B2 lead monosulfide
functional: r2SCAN
density of states within about 0.2 eV of the Fermi level: 0.223 states/eV per atom
mean Fermi velocity: 3.745 10⁵ m/s

CeNi (Cmcm), +1% uniaxial strain along [010], other dimensions held
functional: MGGAC
density of states within about 0.2 eV of the Fermi level: 2.043 states/eV per atom
mean Fermi velocity: 1.650 10⁵ m/s

WRhPd₆ (P4/mmm)
functional: r2SCAN
elastic Debye temperature: 358.0 K

MgHgSn2O6 (R3)
functional: MACE-MPA-0 (machine-learned potential)
remark: without LO-TO splitting
highest zone-center phonon: 583 cm⁻¹

elpasolite Cs₂NaYBr₆, (001) in-plane biaxial strain of -0.8%
functional: rSCAN
calculated band gap: 4.7 eV

Y3Ni2Ag3 (P-62m), +2% biaxial strain in the (0001) plane, other dimensions held
functional: LDA
remark: doubtful: the average over energy may be far from the value at the Fermi level itself, and can even change the other way
density of states within about 0.2 eV of the Fermi level: 0.738 states/eV per atom

Ti₅Pt₄NiGe₅ (R3m), under 1.5 GPa pressure
functional: AM05
calculated smallest direct gap: 1.231 eV

Sn₄S₃Te (Cmmm), under 2 GPa pressure
functional: r2SCAN
volume: 25 Å³ per atom

wurtzite indium mononitride
functional: GFN1-xTB (tight binding)
remark: without LO-TO splitting
highest zone-center phonon: 432 cm⁻¹
lab value: InN (F-43m): highest zone-centre phonon = 457 cm⁻¹ (film, Raman scattering)

Li₃Mg (I4/mmm)
functional: MACE-MPA-0 (machine-learned potential)
formation energy: 0.0 eV per atom

CaInF6 (Fm-3m), +3% biaxial strain in the (001) plane
functional: PBEsol
remark: doubtful: the average over energy may be far from the value at the Fermi level itself, and can even change the other way
density of states within about 0.2 eV of the Fermi level: 1.759 states/eV per atom

In4GeS3 (I4/mmm)
functional: PBEsol
formation energy: -0.4 eV per atom